Calculated properties

We ran SevenNet-l3i5 (machine-learned potential) on LuTaO4 (Pnc2) and found that its polycrystalline shear modulus in the Voigt-Reuss-Hill approximation is 49.77 GPa, its Hill Young's modulus E_H is 132.4 GPa, its Poisson's ratio (Hill) is 0.331, its speed of sound (longitudinal, polycrystalline) is 4.632 km s⁻¹, its polycrystalline transverse sound velocity is 2.331 km s⁻¹ and its Debye temperature from elastic constants is 333.7 K. We ran PBE on ordered RuGe0.25Si0.75 (R3) and found that its lattice parameter along the a axis is 6.724 Å, its length of lattice vector c is 8.348 Å, its D_calc is 8.552 g/cm³, its average nearest-neighbor distance is 2.411 Å, its minimum distance from Ge to its nearest neighbors is 2.441 Å and its maximum distance from Ge to its first-shell neighbors is 2.979 Å. We ran PBEsol on PbGe3 (P-4m2) (constrained to the SnGe3 lattice) and found that its calculated band gap is 0.00 eV. When a nanosheet of CrOBr (-3% equibiaxial in-plane strain) is calculated with PBEsol, the magnetic moment is 1.00 μ_B/atom. When hcp Mg (P6_3/mmc) (under an applied pressure of 1.5 GPa) is calculated with PBEsol, the density of states N(E) averaged over approximately E_F ± 0.2 eV is 0.422 states/eV per atom, the ħω_p (directional average) is 7.723 eV, the bare in-plane plasma frequency ω_p,ab is 7.548 eV, the ħω_p,c is 8.063 eV, the directionally averaged resistivity–mean free path product is 9.458 10⁻¹⁶ Ω m² and the ρλ figure of merit for basal-plane transport is 9.760 10⁻¹⁶ Ω m². When 2H-ZnSe (under biaxial strain of +0.75% in the (0001) plane) is calculated with PET-OMat-S+D3(BJ) (machine-learned potential), the average volume per atom is 22.9 Å3/atom. Measurements on unstrained ZnSe (P63mc) find a volume of 22.39 Å³/atom (diffraction). We ran LAK on Tl6SiGeF14 (Cmmm) (at 4.5 GPa) and found that its calculated minimum direct band gap is 3.875 eV. When ordered CdSe0.5Te0.5 (R-3m) is calculated with PBEsol, the density of states N(E) averaged over approximately E_F ± 0.2 eV is 0.324 states/eV per atom and the mean Fermi velocity ⟨v_F⟩ is 4.806 10⁵ m/s. We ran PBEsol on Ba2TiMnO6 (P4/mmm) (remark: not the ground state) and found that its D_calc is 6.424 g/cm³, its average nearest-neighbor distance is 2.113 Å, its lattice parameter along the a axis is 3.952 Å, its length of lattice vector c is 7.835 Å and its avg. NN distance at the Ba site (12 neighbors) is 2.787 Å. We ran r²SCAN on AuAlO2 (R-3m) (initial space group R-3m) (remark: doubtful: it includes the strain energy of another functional's geometry) and found that its formation energy is -2.13 eV/atom. We ran MACE-MPA-0 (machine-learned potential) on Mn2Ni4ZnGe (C2/m) (remark: without LO-TO splitting) and found that its top zone-centre optical mode is 247 cm^-1. When HfZrTiN3 (Imm2) (under biaxial strain of +0.8% in the (001) plane) is calculated with PBE, the density of states N(E) averaged over approximately E_F ± 0.2 eV is 0.402 states/eV per atom, the total energy per atom referenced to zero strain is 2.132 meV atom⁻¹ and the mean in-plane stress σ_∥ (positive = tensile) is 3.974 GPa.